First-principles data

α-cristobalite SiO$_{2}$(101) slab terminated by 2.4 Me3SiO and 2.4 OH groups per nm² of surface, C atom (in CHF2; bonded to H and 2 F, and to C of the surface) of reacted CF2 (turned into CHF2 (with H from the slab, on C)), coverage 0.61 per nm²; HSE06 ΔSCF on r²SCAN+rVV10 geometries (remark: its lab check passed, but had no case like this; one of several forms of this termination; other products may be lower); C 1s XPS peak position on a binding-energy scale zeroed at the adsorbate-free surface's vacuum level and calibrated with one measured line 295.06 eV
bare (110) face of tungsten, reaction Mo(NtBu)2(NMe2)2 → Mo(NtBu)(NMe2)2* + NtBu* (Mo(NtBu)2(NMe2)2 = bis(tert-butylimido)bis(dimethylamido)molybdenum) at a full inhibitor layer of acetic acid (bound by AcOH → C2H3O2* + ½ H2; 7.4 per nm²), 1.48 nm² cell; r²SCAN+rVV10 (remark: not checked against measurements; a surface atom is drawn up, over an unknown barrier; from a constrained structure, not a true saddle); apparent barrier (transition state vs. separated reactants) 7.96 eV; E$_{TS}$ − E$_{IS}$, with the adsorbed state as initial state (IS) 8.65 eV; E$_{TS}$(inhibited) − E$_{TS}$(uninhibited), each at its best site 13.14 eV
thermal ALD of Ru on Ru(0001) from Ru(CH3)Cp(CO)2, then chd, doses: 10 Pa for 2 s then 100 Pa for 10 s, with 5 s purges, chd: 1,3-cyclohexadiene; a mean-field microkinetic model on RPBE//rev-vdW-DF2 (worse than guessing on published processes) (remark: this model missed its lab check; the model has no sink for the precursor's carbon, so any that stays limits growth; no growth of Ru, with solid C favoured; that may be false, as this functional puts deposition too far uphill; not yet steady); net growth per cycle of ruthenium at a deposition temperature of 100 °C 0.013 atoms/nm²; net growth per cycle of ruthenium at a deposition temperature of 400 °C 0.00 atoms/nm²
Si(111) covered by 1 ML H (one per top Si atom), etch step (*Si)SiH2F + HCl(g) → *SiH + SiH2ClF(g) (HCl breaking the last Si-Si back bond), 1.15 nm² cell; ωB97M-V//r²SCAN+rVV10 with a CCSD(T) cluster correction (remark: r2SCAN+rVV10 missed its lab check on barriers); forward activation barrier starting from the adsorbed reactant 1.54 eV; energy of the transition state relative to the isolated reactants 1.32 eV; E$_{TS}$ − E$_{products}$(ads) 2.32 eV
wurtzite zinc oxide, Ar interstitial; DD-RSH-CAM (remark: a lower state may be missing; the carriers may be the host's own; this method missed its lab check); most positive thermodynamically stable charge state 1 e; lower limit of the stable charge states 0.00 e
fcc-Cu(111)/CsCl-structured RuAl(110) heterointerface, listed from the bottom up, matched at 18:8 surface cells, strained by up to 1.3%, close-packed rows parallel; r²SCAN + Landauer transport (remark: this method missed its lab check on sharp joins of pure metals; an idealized interface; it has moments that may be an artifact); area-specific resistance 1.05 fΩ m²; average probability that an electron coming from the lower Cu is reflected 52.1 %; ⟨R⟩ from the top RuAl side 60.7 %; ballistic Landauer conductance per unit area 0.5347 ×10¹⁵ S/m²
gas-phase addition MoO2(acac)2 + H2 → MoH(O)(acac)2(OH), acac: acetylacetonate; r²SCAN-D4//ωB97X-D3(BJ) (remark: not checked against measurements); reaction enthalpy ΔH$_{r}$ (298 K) 87.2 kJ mol⁻¹
D019 trititanium aluminide; rev-vdW-DF2; cell volume per atom 16.4 A^3/atom [lab value: volume 16.72 Å³/atom (300 K, diffraction)]
beta-Ga2O3 (space group C2/m), C on O's site, on the O site with 3 Ga neighbours at a mean 1.87 Å, net spin 1 μB at charge +5 and 0 μB at charge +4; DD-r²SCAN (remark: it has rearranged away from the named sites; the same atoms are lower as another defect; an unsure charge correction; such values missed their lab check); energy released on relaxing charge state +5 from the equilibrium geometry of charge state +4 to its own 1.52 eV; energy released on relaxing charge state +4 from the equilibrium geometry of charge state +5 to its own 2.36 eV
the gas-phase reaction Sn(iPr)(NMe2)3 → Sn(NMe2)3 + iPr; r²SCAN-D4//PBE0-D3(BJ); ΔH$_{diss}$(298 K) of the bond 174.9 kJ mol⁻¹
N on O's site in amorphous InGaZnO4 of low density (5.24 g/cm³), at an O site originally bonded to Ga at 1.83 Å, Zn at 1.98 Å, In at 2.05 Å, Fermi level at the conduction band minimum, against ½N2 and ½O2; r²SCAN (remark: a learned potential made the glass; not checked against measurements, and a related check on crystals missed; one site in one model); defect formation energy E^f[X^q] for q = -1 3.89 eV
atomic F adsorbed on hydroxylated monoclinic ZrO2(-111), with 2.3 terminal OH, 2.3 bridging OH and 2.3 H2O per nm², coverage 0.75 per nm²; ωB97M-V//r²SCAN+rVV10 (remark: not checked against measurements); electronic adsorption energy ΔE$_{ads}$, exothermic negative -2.30 eV; E(adsorbate/surface) − E(surface) − ½E(F$_{2}$) -1.49 eV
gaseous TiCl4(CO), name: carbonyltetrachlorotitanium; ωB97M-V without VV10//ωB97X-D3(BJ) (remark: not checked against measurements); isotropic static electronic polarizability 16.1 Å³
AlH(CH$_{3}$)$_{2}$* + ScI$_{3}$* → AlH(CH$_{3}$)$_{2}$I* + ScI$_{2}$* on Al$_{3}$Sc(111) (Al/Sc termination); RPBE//rev-vdW-DF2 (remark: the saddle is only one stage's, and another may be higher; DFT didn't follow the whole path); E$_{act}$ vs. separately adsorbed reactants 0.90 eV
dissociation of adsorbed CF$_{2}$C(O)CHC(CF)O into adsorbed CC(O)CHC(CF$_{2}$)O and F on Cu(111); rev-vdW-DF2 (remark: this method missed its lab check); E$_{TS}$ − E$_{IS}$, with the adsorbed reactant as initial state 0.65 eV
polar dissociation of an isolated RhH(PF$_{3}$) molecule to Rh(PF$_{3}$)⁺ and H⁻ by electron impact; B2GP-PLYP-D3(BJ)//ωB97X-D3(BJ) (remark: not checked against measurements); reaction threshold energy from thermochemistry at 0 K 10.15 eV